[DFT-PBEsol] GeCSi10 in Cm (remark: doubtful: the gap is so narrow that the bands may be inverted): electron band mass = 0.30 m_e
[rev-vdW-DF2] Pt1 S4 Sn1 in #12, 2D slab, 1-layer: electron band mass = 0.51 m_e
[DFT-PBEsol] Pb3 S1 Se1 Te1 in #107 (remark: doubtful: the gap is so narrow that the bands may be inverted): electron band mass = 0.50 m_e
[DFT-PBE] Al1 Ga1 N1 P1 in #24 (remark: doubtful): electron band mass = 0.24 m_e
[DFT-PBE] ordered CdSe0.5S0.25Te0.25 in #25: electron band mass = 0.06 m_e
[rVV10] 2H-WTe2 in P63/mmc: electron band mass = 0.45 m_e
[GLLB-SC] 3R-molybdenum diselenide in #160: electron band mass = 0.56 m_e; vs experiment: MoSe2 (1H monolayer, P63/mmc): electron mass 0.8 m_e (monolayer, temperature dependence of Shubnikov-de Haas oscillation amplitude)
[DFT-PBEsol] A-type lutetium oxide in #164: electron band mass = 0.39 m_e